Formula; Space group; Method; Cell volume per atom [Å³/atom]; experiment
CaWO4; I41/a; PBE; 13.5; volume 13.02 Å³/atom (298 K, diffraction)